Simulation summary

Calculations on CdZnTe2 (I-42d) with rev-vdW-DF2 yield a calculated band gap of 0.77 eV.

Calculations on FeTe5 (C2/m) with PBEsol+SOC yield a calculated band gap of 0.00 eV.

Calculations on YHfZr2 (P4/mmm) with PBEsol+SOC yield an energy of formation of 0.14 eV/atom.

Calculations on K4Pb2S2TeSe (Pm) with r2SCAN yield a static permittivity of 9.3.

With r2SCAN, we obtain for CsCl-type ScIr a bulk modulus of 181 GPa.

Calculations on Cd3Hg2SeTe4 (R3m) with r2SCAN yield a volume of 34.0 Å³/atom.

With LDA, we obtain for L12 Pt3Sn (Pm-3m) a volume of 15.9 Å³/atom. Experimentally, it has a volume of 16.00 Å³/atom (diffraction).

Calculations on FePt2Pd (P4/mmm) with PBEsol (remark: not the ground state) yield an energy of formation of -0.17 eV/atom.

Calculations on Pb5SSe3Te (I4mm) (-2.25% uniaxial strain along [001], other dimensions held) with MN15-L yield a calculated smallest direct gap of 0.467 eV.

With r2SCAN, we obtain for tetragonal TaNi3 ((001) in-plane biaxial strain of -1.2%) a lattice constant a of 3.556 Å, a lattice constant c of 7.502 Å, a density of 12.50 g/cm³, a mean distance to the nearest neighbour of 2.514 Å, a shortest distance from Ta to its first shell of neighbours of 2.514 Å and a longest distance from Ta to its first shell of neighbours of 2.584 Å. In the lab, unstrained TaNi3 (I4/mmm) shows a = 3.627, c = 7.455 Å (diffraction).

With r2SCAN+D3(BJ)-ATM, we obtain for Zn2SnGe2O8 (C2/m) (remark: doubtful: it includes the strain energy of another functional's geometry) an energy of formation of -1.73 eV/atom.

Calculations on Sn2Ge5C (Cmm2) ((100) in-plane biaxial strain of -0.8%) with r2SCAN yield a lattice constant a of 7.944 Å, a lattice constant b of 7.935 Å, a lattice constant c of 5.622 Å, a density of 5.740 g/cm³, a mean distance to the nearest neighbour of 2.290 Å and a shortest distance from Ge to its first shell of neighbours of 2.130 Å.

With PET-OMat-S+D3(BJ) (machine-learned potential), we obtain for sodium disulfide (Immm) a volume of 22.4 Å³/atom. In experiments on NaS (R-3m), the volume is 26.23 Å³/atom (diffraction).

With SevenNet-0 (machine-learned potential), we obtain for MgGa2Te4 (I-4) a bulk modulus of 22 GPa.

Calculations on Ta2Nb4Mo5W (Cm) with HSE06 yield an energy of formation of -0.08 eV/atom.

With HSE06, we obtain for Nb2TiAu2 (I4/mmm) (in the Nb2VAu2 lattice) a density of states within about 0.2 eV of the Fermi level of 0.714 states/eV per atom.

With DD-RSH-CAM, we obtain for NaLiBe2Sb2 (P-3m1) (under uniaxial strain of +3.6% in the [11-20] direction, other dimensions fixed) a calculated band gap of 1.10 eV.

Calculations on LaBiCu2O2Te2 (P4mm) with vdW-DF-cx (remark: doubtful: it includes the strain energy of another functional's geometry) yield an energy of formation of -1.29 eV/atom.

With MS-PBEl, we obtain for FePbF6 (R-3) (in the FeSnF6 lattice) a net moment of 0.51 μB/atom.

Calculations on 1T-vanadium disulfide (uniaxial strain ε = +2.4% along [11-20]) with r2SCAN+D3(BJ)+SOC yield a net moment of 0.33 μB/atom.

With LDA, we obtain for Cs2S2O5 (P1) a volume of 20.3 Å³/atom.

With LDA, we obtain for TlVF6 (R-3m) a volume of 13.6 Å³/atom.

With PBEsol, we obtain for WRu3Co2 (P-6m2) a transverse speed of sound in a polycrystal of 3.262 km/s and an elastic Debye temperature of 462.7 K.

With HSE12s, we obtain for CaF2-type platinum dialuminide a lowest optical phonon at the zone centre (negative if imaginary) of 235.6 cm⁻¹.